Compound  Space group  Case  Theory  Remark  Result  measured
Ba2AuAg3Ge4  P-4m2  -  PET-OMAD-S (machine-learned potential)  -  E_form -0.36 eV per atom  -
scandium titanium carbide (Sc₃TiC₂)  P6₃/mmc, hexagonal  at a pressure of 6 GPa  PBEsol+SOC  -  magnetic moment per atom 0.07 μB/atom  -
K2NaBi  P63/mmc  -  PBEsol  -  shear modulus (VRH average) 8.84 GPa; aggregate Young's modulus Y (VRH) 21.80 GPa; single-crystal elastic constant C11 28.50 GPa; single-crystal elastic constant C12 8.96 GPa; single-crystal elastic constant C13 5.81 GPa; single-crystal elastic constant C33 25.05 GPa  -
B19 TiPt  -  -  PBEsol  -  V/N 15.1 Å^3/atom  TiPt (Pm-3m): volume = 16.26 Å³/atom (diffraction)
intermetallic Ba₂RhPdSn₄  Amm2, orthorhombic  -  r2SCAN  -  calculated energy gap 0.00 eV  -
indium telluride (In₂Te)  Fmm2, orthorhombic  -  revTPSS  -  density of electronic states g(E) within roughly 0.2 eV on either side of the Fermi level 0.328 states/eV per atom; average Fermi velocity 6.912 10⁵ m/s  -
indium zinc nitride (In₂ZnN)  Cmcm, orthorhombic  -1.5% [100] uniaxial strain  r2SCAN  -  maximum first-shell bond length around indium 2.696 angstrom; mean transverse strain ε_trans 0.402 %  -
intermetallic PdNi₂SnIn₆  Pm, monoclinic  -  r2SCAN  -  E_form -0.13 eV per atom  -
chromium vanadium niobium nitride (Cr₂VNb₂N₅)  P1, triclinic  -  PBEsol  doubtful  length of lattice vector a 5.149 angstrom; b lattice parameter 5.984 angstrom; unit-cell parameter c 6.668 angstrom; density ρ 7.298 g/cm³; average nearest-neighbor distance ⟨d_NN⟩ 2.016 angstrom  -
Ba2ScTaO6  Pmm2  -  PBEsol  doubtful  harmonic average of the effective mass of holes over crystal directions 1.672 m0  -
BaMg2Ag4  I4/mmm  -  TM  -  density of electronic states g(E) within roughly 0.2 eV on either side of the Fermi level 0.330 states/eV per atom  -
rorisite (CaFCl)  P4/nmm  -  HSE06  -  lowest optical phonon frequency at Γ (imaginary shown as negative) 131.8 cm⁻¹  -
magnesium vanadium fluoride (MgVF₆)  C2/m, monoclinic  (100) in-plane biaxial strain of +1%  HISS  -  calculated energy gap 3.80 eV  -
Gd2CN2O2  P-3m1  +0.75% biaxial strain in the (0001) plane  MS1  -  harmonic average of the effective mass of holes over crystal directions 3.623 m0; maximum local spin moment 6.822 μ_B  -
Pb₂SiS₄  P2₁/m, monoclinic  -  PET-OMat-S (machine-learned potential)  -  E_form -0.62 eV per atom  -
Ga₂TeSe₄  C2/m, monoclinic  -  HSE06+D3  -  calculated minimum vertical band gap 2.035 eV; harmonic average of the effective mass of holes over crystal directions 0.557 m0  -